Calculated properties

With DFT-PBEsol, we obtain for CdCsLaTe3 (Cmcm, #63) a computed smallest direct gap of 1.653 eV. Calculations on Li3N (P6/mmm) (+2% biaxial strain in the (0001) plane) with hybrid DFT (HSE06) yield a computed smallest direct gap of 2.173 eV. Calculations on PbSe6Zn5 (P3m1, #156) (at the lattice parameters of PbZn5S6) with r²SCAN+D3(BJ) yield a computed smallest direct gap of 1.258 eV. With hybrid DFT (HSE06), we obtain for Al5N3As2 (C2) a computed smallest direct gap of 1.967 eV. Calculations on a nanosheet of BiIO with HSE06@PBE yield a computed smallest direct gap of 2.740 eV. Calculations on Co3Fe3Ga3HfTi2 (Imm2, #44) with HISS yield a computed smallest direct gap of 1.445 eV. With DD-RSH-CAM, we obtain for NaGaGeO4 (I-4) a computed smallest direct gap of 7.554 eV. Calculations on Al4CdSb4Se (R3m, #160) (+2.4% uniaxial strain parallel to [11-20]) with DFT (r2SCAN) yield a computed smallest direct gap of 1.096 eV. Calculations on C6H7N3OS (P21/c, #14) (at 2 GPa) with DD-r²SCANH yield a computed smallest direct gap of 4.354 eV. Calculations on Ga6S3Se2Te (P3m1, #156) (+0.5% uniaxial strain parallel to [1-100]) with HSE06+D3 yield a computed smallest direct gap of 0.831 eV, an energy relative to the unstrained cell of 0.087 meV/atom and a uniaxial stress, positive in tension of 0.472 GPa. With GW (G0W0 from r²SCAN), we obtain for HfO16Ti7 (P1, #1) (+2% uniaxial strain parallel to [001]) a computed smallest direct gap of 3.911 eV. With HISS, we obtain for C20H16Br2 (P-1, #2) (ε_biax = +1.5% in the (001) plane) a computed smallest direct gap of 4.717 eV. With hybrid DFT (HSE06), we obtain for Hf2S7SeZr2 (Cm, #8) (at 4 GPa) a computed smallest direct gap of 0.863 eV. Calculations on Ca4GeMg4Si3 (I4mm, #107) (ε_biax = +1.5% in the (001) plane) with r²SCAN0 yield a computed smallest direct gap of 1.228 eV. With TASK, we obtain for Cd2Hg2S3Se (Pm, #6) (-2.25% biaxial strain in (010), no Poisson relaxation) a computed smallest direct gap of 1.259 eV. With r²SCAN+D3(BJ), we obtain for PSi (R-3m, #166) a computed smallest direct gap of 2.276 eV. When PSi (Cmc21) is measured, the band gap is 1.71 eV. With HSE12, we obtain for Hg2Mg3S4Se (R3m, #160) a computed smallest direct gap of 1.807 eV. With rSCAN, we obtain for TlGeSbBr6 (P312) a computed smallest direct gap of 2.260 eV. With WC, we obtain for ScAl2GaN4 (Cmmm) a computed smallest direct gap of 2.213 eV. With r²SCANh, we obtain for CuO3Y (Pbcm, #57) a computed smallest direct gap of 2.367 eV. Calculations on β-acetonitrile (C2H3N) (Cmc21, #36) (at 2 GPa) with rVV10 yield a computed smallest direct gap of 6.064 eV. With r²SCANh, we obtain for I6K2ScTl (R3, #146) a computed smallest direct gap of 3.304 eV. With GW (G0W0 from r²SCAN), we obtain for AlCl4Ga3S4 (Cm, #8) a computed smallest direct gap of 5.631 eV. With DFT-PBEsol, we obtain for BGaN2 (P3m1, #156) a computed smallest direct gap of 3.319 eV.